Simulation summary

PBE run on O6SnSr2Ti (space group P4/mmm) finished: volume = 13.0 Å³/atom
optB88-vdW run on MoSTe (space group R3m) finished: volume = 21.9 Å³/atom
GW (G0W0@PBE) run on Ge2Si (space group I-4m2) finished: computed smallest valence-to-conduction band gap at the same k-point = 0.974 eV
PBEsol run on O6Si2SnZn (space group C2/c), +1.5% isotropic strain within the (100) plane finished: computed smallest valence-to-conduction band gap at the same k-point = 3.223 eV
PBE run on AsCu2Mn2Sb (space group P4mm) (remark: not the ground state) finished: volume = 15.2 Å³/atom
SCAN run on NaCl-type indium arsenide, -0.8% isotropic strain within the (111) plane finished: volume = 22.5 Å³/atom; vs measured: unstrained InAs (F-43m): volume = 27.79 Å³/atom (diffraction)
SCAN run on LaB6 (space group Pm-3m), +0.75% uniaxial strain along [001] finished: D(E) averaged from about 0.2 eV below to about 0.2 eV above E_F = 0.125 states/eV per atom, strain-induced change in total energy = 0.816 meV atom⁻¹, applied uniaxial stress (σ > 0 for tension) = 3.641 GPa
r2SCAN run on orthorhombic CaCl2 (space group Pnnm), -2.4% biaxial strain in the (010) plane finished: computed band-gap energy = 5.98 eV; vs measured: unstrained CaCl2 (Pnnm): band gap = 10.5 eV (single crystal, XPS and quantum yield)